DFT results

formula	space group	system	measured	functional	remark	result
trigonal magnesium zinc oxide MgZnO2	P3m1	-	MgZnO2 (alloy, P63mc): band gap = 4.5 eV (film)	HSE06@PBE	-	calculated VBM–CBM gap 3.49 eV
tetragonal ZrGeO4	I4_1/a	-	a = 4.866, c = 10.55 Å	PBEsol	-	cell parameter a 4.868 Å; c lattice constant 10.54 Å; ρ 6.059 g cm⁻³; mean NN distance 1.840 Å; min. O–1NN distance 1.781 Å; longest O–neighbour distance in the first coordination sphere 1.781 Å
cubic tin silicide Sn7Si	P-43m	-	-	GFN1-xTB (tight binding)	-	Vickers hardness H_V from an empirical formula 3.097 GPa; polycrystalline longitudinal sound velocity 4.004 km s⁻¹; transverse sound velocity v_t of the polycrystalline aggregate 1.933 km s⁻¹; elastic Debye temperature θ_D 202.7 K
HgZnSeTe	P3m1	-	-	r2SCAN	-	volume 28.9 Å^3/atom
zinc-blende HgSe	-	(111) plane strained biaxially by -1.2%	unstrained HgSe (F-43m): highest zone-centre phonon = 132 cm⁻¹ (far-infrared reflectivity)	MACE-MPA-0 (machine-learned potential)	without LO-TO splitting	ω_max(Γ) 108 cm-1
FeCo2Ni4	R-3m	-	-	PBEsol	-	volume 10.5 Å^3/atom
rhombohedral cesium hafnium titanium chloride Cs4HfTiCl12	R-3m	under 8 GPa pressure	-	PBEsol	-	volume 22.9 Å^3/atom
willemite-II Si3N4	I-43d	-	-	r2SCAN	doubtful: it includes the strain energy of another functional's geometry	energy relative to the P63/m phase 97.56 meV atom⁻¹
orthorhombic Al3P2As	Imm2	-	-	PBEsol	-	lowest zone-centre optic mode frequency (negative when imaginary) 105.9 cm-1; mean electronic dielectric constant ε_∞ 8.721; static refractive index n(0) averaged over directions 2.953
luzonite-type In3GaAs4	P-43m	-	-	WC	-	volume 27.3 Å^3/atom
tetragonal strontium titanium manganese oxide Sr2TiMnO6	P4/mmm	-	-	LDA	not the ground state	G_Hill 126.5 GPa; polycrystalline Young's modulus (Hill) 314.6 GPa; elastic stiffness constant C11 377.4 GPa; elastic stiffness constant C12 117.4 GPa; elastic stiffness constant C13 113.8 GPa; elastic stiffness constant C33 391.4 GPa
tetragonal TeMoO6	P4mm	-	-	PET-OMAD-S (machine-learned potential)	-	lowest zone-centre optic mode frequency (negative when imaginary) -156.7 cm-1
tetragonal scandium aluminum nitride Sc3AlN4	I4/mmm	-	-	PET-MAD-S 1.6 (machine-learned potential)	without LO-TO splitting	ω_max(Γ) 612 cm-1
trigonal In4TeSe2S	P3m1	-	-	PBE+D3(BJ)	-	elastic stiffness constant C33 37.33 GPa; elastic stiffness constant C44 9.15 GPa; ν (Hill average) 0.276
trigonal MgSiAs2	P3m1	-	-	PET-OMAD-S (machine-learned potential)	-	G_Hill 16.91 GPa; polycrystalline Young's modulus (Hill) 45.70 GPa; elastic stiffness constant C11 65.05 GPa; elastic stiffness constant C12 46.24 GPa; elastic stiffness constant C13 33.07 GPa; elastic stiffness constant C33 109.9 GPa
BaZrTe6	Amm2	-	-	PBEsol+D3(BJ)	-	DOS within ~0.2 eV of E_F 0.393 states/eV per atom
hexagonal titanium tin sulfide TiSnS4	P-6m2	-	-	HSE03	-	calculated VBM–CBM gap 0.55 eV
tetragonal strontium hafnium tantalum oxide Sr2HfTaO6	I4/m	-	-	r2SCAN	-	DOS within ~0.2 eV of E_F 0.217 states/eV per atom
TiFe3Co2	Cmmm	-	-	RPBE	doubtful	DOS within ~0.2 eV of E_F 0.657 states/eV per atom; spin polarization near E_F -26.62 %; highest spin magnetic moment among all atomic sites 2.518 μ_B
cubic BAs	-	(001) biaxial strain, ε_∥ = -2.4%, ε_⊥ = 0	unstrained BAs (zinc blende, F-43m): smallest direct gap = 4.12 eV (300 K, spectroscopic ellipsometry)	GW (G₀W₀@PBE)	-	calculated E_g^dir 4.058 eV
trigonal Al2PSb	P3m1	in the Al2PAs lattice	-	PBE+D3(BJ)	-	DOS within ~0.4 eV of E_F 0.068 states/eV per atom
HfWSe2Te2	-	two-dimensional (2D) nanosheet	-	r²SCAN+rVV10	-	DOS within ~0.2 eV of E_F 0.566 states/eV per atom
BN	-	two-dimensional (2D) nanosheet, strained -1% along both in-plane axes	-	GFN1-xTB (tight binding)	-	calculated E_g^dir 4.290 eV
monoclinic tantalum niobium sulfide TaNb3S8	P2/m	-	-	PBEsol	-	volume 18.9 Å^3/atom
trigonal indium gallium nitride InGaN2	P3m1	(0001) plane strained biaxially by +1.5%	In0.5Ga0.5N (alloy, wurtzite, P63mc): band gap = 1.75 eV (film, 295 K, optical absorption)	HSE06@PBE	-	calculated E_g^dir 1.446 eV
orthorhombic yttrium scandium aluminum nitride YScAlN3	Imm2	-	-	PBEsol	-	longest Y–neighbour distance in the first coordination sphere 2.361 Å
Ba2ZrTiO6	P4mm	-	-	PET-OMAD-S (machine-learned potential)	without LO-TO splitting	ω_max(Γ) 740 cm-1
rhombohedral CuSbTe2	R-3m	-	-	PBEsol	-	volume 24.6 Å^3/atom
Cu	Fm-3m	-	-	BLYP	-	DOS within ~0.2 eV of E_F 0.308 states/eV per atom; avg. Fermi velocity v_F 11.02 10⁵ m/s
1T-TiSe2	-	under 3 GPa pressure	-	LDA (VWN)	-	DOS within ~0.2 eV of E_F 0.327 states/eV per atom; avg. Fermi velocity v_F 4.612 10⁵ m/s
tantalum sulfide TaS2	-	two-dimensional (2D) nanosheet, strained -1.2% along both in-plane axes	-	PBEsol	-	lowest zone-centre optic mode frequency (negative when imaginary) 231.3 cm-1
trigonal Mo-Rh compound Mo2Rh3	P-3m1	under 15 GPa pressure	-	PBEsol	-	ΔV/V_0 -4.743 %